First-principles data

crystal & symmetry & case & experiment & functional & result \\
\hline
PaSi & Cmcm & (001) facet & - & r²SCAN & surface energy γ 1.51 J/m2 \\
Rb$_2$Pt$_3$S$_4$ & Fmmm & - & - & r²SCAN & D$_{calc}$ 6.42 g/cc; signed distance to the hull of all other phases (positive above) -2 meV per atom; cohesive energy (E$_{coh}$) 4.23 eV/atom \\
Rb3NaMg4H12 & Im-3m & - & - & r²SCAN & formation energy per atom -0.31 eV/atom \\
orthorhombic Cl3 Rb1 Sr1 & Pnma, No. 62 & - & - & HSE06 & calculated lowest direct bandgap 6.79 eV \\
PdCu$_7$ & Im-3m & - & - & PBE & magnetic moment 0.00 μB per atom \\
europium(III) fluoride (EuF$_3$) & Cmcm & - & EuF3 (Pnma): density 6.78 g/cm³ (293 K) & r²SCAN & D$_{calc}$ 6.83 g/cc; signed distance to the hull of all other phases (positive above) 20 meV per atom; cohesive energy (E$_{coh}$) 5.18 eV/atom \\
CN/Ge$_2$Si$_4$/H stack (1.7% compressive strain, 2.5E13 electrons/cm²) & - & - & - & VASP (PBE, rigid bands) & ΔE$_g$ (Stark) 173 meV; capacitance equivalent thickness 1.85 nm \\
Ca2MgTeO6 & P21/c & - & - & r²SCAN & D$_{calc}$ 4.67 g/cc; signed distance to the hull of all other phases (positive above) -24 meV per atom; cohesive energy (E$_{coh}$) 5.07 eV/atom \\
CsPaO3 & Fd-3m & - & - & r²SCAN+rVV10 & D$_{calc}$ 6.90 g/cc; signed distance to the hull of all other phases (positive above) 19 meV per atom; cohesive energy (E$_{coh}$) 6.58 eV/atom \\
LuPaAsTe$_2$ & Cmcm & - & - & r²SCAN & D$_{calc}$ 8.40 g/cc; signed distance to the hull of all other phases (positive above) 109 meV per atom; cohesive energy (E$_{coh}$) 4.87 eV/atom; DOS at E$_F$ 0.10 per eV per atom \\
perovskite cadmium metastannate & - & - & optical gap 3.0 eV (at an unstated temperature) & r²SCAN+rVV10 & calculated band gap 1.65 eV \\
Si(111) functionalized with 1/3 ML each of CH$_3$, Cl and SiH$_3$ under −2% strain & - & - & - & our DFT code (LDA) & ΔE of the grafting reaction -0.235 eV per site \\
NaZr$_4$Se$_5$ & R3m & - & - & r²SCAN & largest atomic magnetic moment 0.06 Bohr magnetons; μ_0M_s 0.01 T; absolute spin polarisation at the Fermi level 28 %; ferromagnetic stabilization energy relative to the lowest competing magnetic order 0.2 meV per magnetic atom \\
SnS with Na impurities at 10^19.25 cm⁻³, grown at 250 °C under conditions corresponding to 1 on a scale from anion-poor (0) to anion-rich (1) & - & - & - & our DFT code (r²SCAN) & log10 of the hole concentration in cm⁻³ 19.39; solute supersaturation Δμ -0.163 eV \\
Si: the Si(001) surface with 2 Sn and 1 H added, structure b57126 & - & - & - & r²SCAN & energy referenced to the starting point -0.68 eV \\
GaSb with Zn impurities at 10^20.18 cm⁻³, grown at 700 °C under conditions corresponding to 0.6 on a scale from anion-poor (0) to anion-rich (1) & - & - & - & VASP (PBEsol) & log10 of the hole concentration in cm⁻³ 20.18; acceptor ionization energy 0.0105 eV; solute supersaturation Δμ -0.399 eV \\
Li$_2$WS$_4$ & I-42m & (001) facet & - & r²SCAN+rVV10 & surface energy γ 0.11 J/m2 \\
LaPtGe$_2$ & Immm & - & - & r²SCAN & mean atomic volume 20.9 Å3/atom \\
LaNiSi & Cmce & - & - & r²SCAN+rVV10 & formation energy per atom -0.76 eV/atom \\
BaPtSn$_3$ & I4mm & (101) facet & - & r²SCAN & surface energy γ 0.71 J/m2 \\
BeInGaTe4 & I-4 & (100) surface, against: TiO2 & - & band alignment in G0W0 (on r²SCAN's bands) & G0W0 hole injection barrier from rutile TiO$_2$ -1.73 eV; minimum band offset relative to rutile TiO$_2$ (G0W0) -1.73 eV \\
BaSrGe$_2$ & Pmmn & - & - & PBE & D$_{calc}$ 4.90 g/cc; signed distance to the hull of all other phases (positive above) 1 meV per atom; cohesive energy (E$_{coh}$) 3.36 eV/atom; DOS at E$_F$ 0.31 per eV per atom \\
Na$_3$O(NO$_2$) & P-42$_1$m & - & - & r²SCAN & calculated lowest direct bandgap 1.33 eV \\
Na9(N3)Cl8 & C2/m & - & - & r²SCAN & mean atomic volume 20.7 Å3/atom \\
germanium monosulfide (GeS) & Pca2$_1$ & - & - & r²SCAN+D4 & magnetic moment 0.00 μB per atom \\
ZrGa & I4$_1$/amd & (001) facet & - & r²SCAN & electron work function 3.15 eV \\
TlBaOBr & C2/m & - & - & rev-vdW-DF2 & signed distance to the hull of all other phases (positive above) 36 meV per atom \\
rubidium aluminum molybdate (RbAlMo$_2$O$_8$) & P-3m1 & - & - & r²SCAN & formation energy per atom -2.44 eV/atom \\
LiTiBi & P4/nmm & - & - & r²SCAN+rVV10 & largest atomic magnetic moment 1.18 Bohr magnetons; μ_0M_s 0.00 T; absolute spin polarisation at the Fermi level 0.0 %; ferromagnetic stabilization energy relative to the lowest competing magnetic order -14 meV per magnetic atom \\
Cu2ScInO4 & P2/m & - & - & r²SCAN & magnetic moment 0.00 μB per atom \\
magnesium indium selenide (MgIn$_2$Se$_4$) & I-4 & - & - & r²SCAN+rVV10 & mean atomic volume 28.1 Å3/atom \\
LaCoGe & P4/nmm & treated as non-magnetic & - & r²SCAN & formation energy per atom -0.54 eV/atom \\